zirconium silicate (Cmmm) by PBE0 → computed bandgap energy 3.80 eV; vs measured: ZrSiO4 (I41/amd): band gap = 7.1 eV (estimate from synchrotron-excited luminescence spectra)
Ti$_{4}$C$_{3}$N (R-3m), under biaxial strain of -1.2% in the (0001) plane by DFT (PBEsol) → computed bandgap energy 0.00 eV
ordered Ba$_{0.5}$Sr$_{0.5}$RuO$_{3}$ (Amm2), under biaxial strain of -1.2% in the (001) plane by revTPSS → computed bandgap energy 0.00 eV
sodium thioarsenate (P-42$_{1}$c) by PBE+D4 → computed bandgap energy 1.51 eV
ordered Ta$_{0.5}$Nb$_{1.5}$CN (Pmm2), (100)-plane biaxial strain: -2.25%, cell clamped out of plane by DFT (PBE) → computed bandgap energy 0.00 eV
Al3PAs2 (P3m1) by DFT-LDA → computed bandgap energy 1.25 eV
anti-K2NiF4-type Ba$_{4}$As$_{2}$O, under biaxial strain of +0.8% in the (100) plane by DFT (PBEsol) → computed bandgap energy 0.54 eV
SnPtSe$_{4}$, ultrathin sheet, under an in-plane biaxial strain of +2.25% by DFT (PBE) → computed bandgap energy 0.97 eV
Ga$_{6}$P$_{5}$As (P3m1), (0001)-plane biaxial strain: +2%, cell clamped out of plane by PBE+D3 → computed bandgap energy 0.76 eV
B1 barium sulfide, ε_[001] = -2%, uniaxial by PBE+D3 → computed bandgap energy 2.10 eV; vs measured: unstrained BaS (Fm-3m): band gap = 3.88 eV
CdMnSe$_{2}$ (Pm), under biaxial strain of +1% in the (100) plane by PBE0 → computed bandgap energy 2.81 eV
ordered InSb$_{0.25}$As$_{0.5}$P$_{0.25}$ (P-42m), under biaxial strain of -3% in the (110) plane by HSE06 hybrid DFT → computed bandgap energy 0.43 eV
ScInSi$_{2}$O$_{7}$ (C2/m) by DFT (PBE) → computed bandgap energy 3.20 eV
In3Al4P5As2 (Cm) by HSE06@PBE → computed bandgap energy 1.85 eV
TiNiSi4 (Amm2) by WC → computed bandgap energy 0.00 eV
AgIn$_{2}$Bi (P4/mmm) by DFT (PBE) → computed bandgap energy 0.00 eV
ordered GaAs$_{0.75}$P$_{0.25}$ (P-43m) by DFT (PBE) → computed bandgap energy 0.48 eV; vs measured: GaAs0.75P0.25 (alloy, F-43m): band gap = 1.72 eV (film, photoluminescence)
KLiTe (P4/nmm), under biaxial strain of -1.5% in the (001) plane by rev-vdW-DF2 → computed bandgap energy 2.25 eV
tungsten diselenide, ultrathin sheet, cell parameters taken from WS$_{2}$ by GLLB-SC → computed bandgap energy 2.13 eV
ordered Hf$_{0.5}$Zr$_{0.25}$Ti$_{0.25}$Se$_{2}$ (I-42m) by DFT (PBE) → computed bandgap energy 0.29 eV
ordered W$_{0.5}$Mo$_{0.5}$Se$_{2}$ (P-6m2) by rSCAN → computed bandgap energy 0.88 eV; vs measured: W0.5Mo0.5Se2 (monolayer, P63/mmc): optical gap = 1.65 eV (monolayer, 12 K, photoluminescence)
Ag$_{3}$Au (Pm-3m), cell parameters taken from Ag$_{3}$In by r2SCAN meta-GGA → computed bandgap energy 0.00 eV
chalcopyrite lithium indium telluride by PBE0@PBE → computed bandgap energy 2.88 eV; vs measured: band gap = 1.5 eV (tetragonal, direct)
indium(I) iodide (Cmcm) by GW (G0W0 from LDA) → computed bandgap energy 2.00 eV
ordered Mg$_{0.5}$Cd$_{0.5}$SnO$_{2}$ (P4mm) by DFT-LDA → computed bandgap energy 1.12 eV
Al$_{3}$P$_{2}$As (P3m1) by GW (G0W0 from PBE) → computed bandgap energy 1.99 eV
PtNiSi2 (Pmn21), -0.75% uniaxial strain along [010] by DFT (PBEsol) → computed bandgap energy 0.00 eV
rock salt sodium bromide (Fm-3m) by HSE06@PBE → computed bandgap energy 5.15 eV; vs measured: band gap = 7.5 eV (NaCl structure)
Sc4O3S3 (P2/m), at 12 GPa by r2SCAN meta-GGA → computed bandgap energy 0.17 eV
silicon carbide (Imm2), under biaxial strain of -4.5% in the (001) plane by r2SCAN meta-GGA → computed bandgap energy 0.00 eV; vs measured: unstrained SiC (hexagonal, P63mc): band gap = 3.26 eV
Ta$_{2}$W$_{3}$N$_{5}$ (Cm), under biaxial strain of +3% in the (010) plane by DFT (PBEsol) → computed bandgap energy 0.00 eV
La2O2Se (P-3m1) by GW (G0W0 from PBE) → computed bandgap energy 3.70 eV